compound	symmetry	expt.	method	result
LiNa2Sb	P6_3/mmc	-	DFT-r2SCAN	E_f -0.64 eV atom⁻¹
Al2Ga2YGd	P-6m2	-	DFT-r2SCAN	maximum local magnetic moment 7.20 μ_B; magnetic polarization J 0.00 T; magnitude of the spin polarization at the Fermi level 0.0 %; energy change from FM to the most stable non-FM ordering -11 meV per magnetic atom
Fe3CrO6	R-3	-	DFT-HSE06	E_f -1.90 eV atom⁻¹
PbCs2O2	P-1	-	r2SCAN+rVV10	density 6.07 g/cc; formation energy ΔE_cp relative to the most competing phases -15 meV atom⁻¹; E_coh per atom 3.50 eV atom⁻¹
NaLuS2O8	P2_1/m	-	DFT-r2SCAN	volume 12.4 Å³ per atom
Hf4AsTe3	P-6m2	-	DFT-r2SCAN	density 10.79 g/cc; formation energy ΔE_cp relative to the most competing phases 67 meV atom⁻¹; E_coh per atom 5.23 eV atom⁻¹; electronic DOS g(E_F) 0.46 per eV per atom
Fe2CaO4	I4_1/amd	Fe2CaO4 (Pnma): formation enthalpy = -1476.5 kJ/mol (298 K)	DFT-PBE	E_f -1.67 eV atom⁻¹
NbSiBr7	P3	-	DFT-HSE06	computed band gap 1.57 eV
MoFeMg2O6	R3	-	r2SCAN+U	E_f -2.29 eV atom⁻¹
spinel Cr2CdS4	-	ordered moment = 3 μB (normal cubic spinel, single crystal, for Cr, 2 K, SQUID magnetometry), saturation moment per atom = 0.86 μB (spinel)	DFT-r2SCAN	maximum local magnetic moment 2.81 μ_B; magnetic polarization J 0.51 T
MgSrPH	P4/nmm	-	DFT-r2SCAN	density 3.04 g/cc; formation energy ΔE_cp relative to the most competing phases 16 meV atom⁻¹; E_coh per atom 3.26 eV atom⁻¹
ScBeSi	P-6m2	-	DFT-r2SCAN	density 3.01 g/cc; formation energy ΔE_cp relative to the most competing phases -30 meV atom⁻¹; E_coh per atom 4.79 eV atom⁻¹; electronic DOS g(E_F) 0.37 per eV per atom
RhThAs	F-43m	-	DFT-r2SCAN	volume 22.8 Å³ per atom
In3Rh3La	I4/mmm	-	DFT-r2SCAN	net magnetization 0.00 μ_B/atom
Hf4Lu2O11	Cm	-	DFT-r2SCAN	E_f -3.80 eV atom⁻¹
YbGa	I4/mmm	-	DFT-r2SCAN	E_f -0.62 eV atom⁻¹